{"compound": "ordered Mg0.5Cd0.25Zn0.25S", "space_group": "Pmn21, #31", "method": "r2SCAN+rVV10", "atomic volume [A^3/atom]": 22.3}
{"compound": "mullite-type Al5BO9", "method": "r2SCAN meta-GGA", "atomic volume [A^3/atom]": 10.9, "measured": "volume = 10.91 Å³/atom (diffraction)"}
{"compound": "cubic gadolinium sesquioxide", "method": "r2SCAN meta-GGA", "atomic volume [A^3/atom]": 15.8, "measured": "volume = 15.80 Å³/atom (293 K, diffraction)"}
{"compound": "Au3Ga5Sr2", "space_group": "Ibam, #72", "method": "r2SCAN meta-GGA", "atomic volume [A^3/atom]": 21.1}
{"compound": "Mn5Ti(PO4)6", "space_group": "P21", "method": "r2SCAN+U", "atomic volume [A^3/atom]": 11.7}
{"compound": "anti-Ruddlesden–Popper As2Ba4O", "method": "r2SCAN+rVV10", "atomic volume [A^3/atom]": 32.5}
{"compound": "diamond cubic elemental silicon", "space_group": "Fd-3m, #227", "system": "no spin", "method": "r2SCAN+rVV10", "atomic volume [A^3/atom]": 20.1, "measured": "Si (Fd-3m): volume = 20.02 Å³/atom (diffraction)"}
{"compound": "titanium orthosilicate", "space_group": "F-43m, #216", "method": "r2SCAN meta-GGA", "atomic volume [A^3/atom]": 20.5}